DFT results

We ran HSE06 on CN (F-43m) and found that its calculated VBM–CBM gap is 0.00 eV.

We ran LAK on Al₄CO₄ (Cmc2₁, #36) ((001)-plane biaxial strain: +2%) and found that its volume is 12.7 Å3/atom. Experiment gives unstrained Al4CO4 (Cmc21) a volume of 12.46 Å³/atom (diffraction).

We ran SevenNet-l3i5 (machine-learned potential) on LiCe₂RuO₆ (C2/m, #12) (remark: without LO-TO splitting) and found that its highest-frequency Γ mode without LO–TO splitting is 566 1/cm.

When SrAgTeBr (P4/nmm, #129) (in the SrAgTeCl lattice) is calculated with PBEsol+D3(BJ), the me* is 0.33 mₑ.

We ran vdW-DF-cx on ZrPtS3Se (Pm) and found that its volume is 20.8 Å3/atom.

We ran N12 on NaLaZr₂O₆ (Pmn2₁, #31) (remark: doubtful: it includes the strain energy of another functional's geometry) and found that its relative energy E_rel (reference: R3 structure) is -13.85 meV per atom.

We ran PBEsol+D3(BJ) on SrCu (P63/mmc) and found that its ΔEf is 0.02 eV per atom.

When Ga₅Al₃PSb₇ (Pmm2, #25) is calculated with AM05 (remark: doubtful: the gap is so narrow that the bands may be inverted), the me* is 0.13 mₑ.

We ran PBEsol on Bi₃O₄I (P4/mmm, #123) and found that its lowest zone-center optical phonon frequency (negative if imaginary) is 56.18 1/cm, its direction-averaged optical dielectric constant is 7.652 and its orientationally averaged refractive index in the long-wavelength limit is 2.766.

We ran r2SCAN on Ti₆AlInN₂ (P4/mmm, #123) and found that its calculated VBM–CBM gap is 0.00 eV.

We ran MACE-MPA-0 (machine-learned potential) on Cd₅Se₄Te (I4/mmm, #139) and found that its ΔEf is -0.44 eV per atom.

When TaSi₄C₅ (P3m1, #156) is calculated with LDA, the DOS within ~0.2 eV of EF is 0.289 states/eV per atom.